First-principles data

Within r2SCAN, Ba2Ir9Al9 (P4/nmm) is found to have a bulk modulus B_0 of 66 GPa.
Within r2SCAN, SrCa3O4 (Cmmm) is found to have a bulk modulus B_0 of 110 GPa.
When Si3N4 (P63/m) is measured, the bulk modulus is 259 GPa (single crystal, from elastic constants measured by Brillouin scattering). Within r2SCAN, Si3N4 (R-3) is found to have a bulk modulus B_0 of 244 GPa.
Within r2SCAN, Zn2Ba4O (I4/mmm) is found to have a bulk modulus B_0 of 26 GPa.
ZnMnTeO6 (P42nm) was studied in r2SCAN+U, where its bulk modulus B_0 equals 201 GPa.
Ti4Al2Po (P4/nmm) was studied in r2SCAN, where its bulk modulus B_0 equals 90 GPa.
Hf15Sc13N29 (Cm) was studied in r2SCAN+rVV10, where its bulk modulus B_0 equals 243 GPa.
Within r2SCAN+U, Fe3NdBa2O9 (P-3c1) is found to have a bulk modulus B_0 of 159 GPa.
MoMnTeO6 (P21212) was studied in r2SCAN+U+rVV10, where its bulk modulus B_0 equals 67 GPa.
Within r2SCAN, Fe4Ti3Si (Im-3m) is found to have a bulk modulus B_0 of 224 GPa.
CoKO (I4/mmm) was studied in r2SCAN, where its bulk modulus B_0 equals 34 GPa.
Within r2SCAN+rVV10, ordered Mg0.25Zn0.75Po (P-43m) is found to have a bulk modulus B_0 of 41 GPa.
MgIn2P4S12 (P2) was studied in r2SCAN+rVV10, where its bulk modulus B_0 equals 28 GPa.
Within r2SCAN, CsZr8Ga2Si4As2 (Cmmm) is found to have a bulk modulus B_0 of 91 GPa.
Within r2SCAN, Ti2PdHg (P4/nmm) is found to have a bulk modulus B_0 of 117 GPa.
Within r2SCAN, Pd3LaSi (Imma) is found to have a bulk modulus B_0 of 111 GPa.
NaTi9Ta4NS25 (P1) was studied in r2SCAN, where its bulk modulus B_0 equals 24 GPa.
AgGeF5 (C2/c) was studied in r2SCAN, where its bulk modulus B_0 equals 38 GPa.
Within r2SCAN+rVV10, ordered Cd0.8Zn0.2O (I4/m) is found to have a bulk modulus B_0 of 159 GPa.
Within r2SCAN, Ta5LiO13 (Pc) is found to have a bulk modulus B_0 of 220 GPa.
AgAlS2 (R-3m) was studied in r2SCAN+rVV10, where its bulk modulus B_0 equals 81 GPa.
Within r2SCAN, GaTi4Si3Se4 (P-42m) is found to have a bulk modulus B_0 of 107 GPa.
Within PBEsol, Ti29S30 (Cm) is found to have a bulk modulus B_0 of 150 GPa.
Co3MnSi4 (R3) was studied in r2SCAN, where its bulk modulus B_0 equals 229 GPa.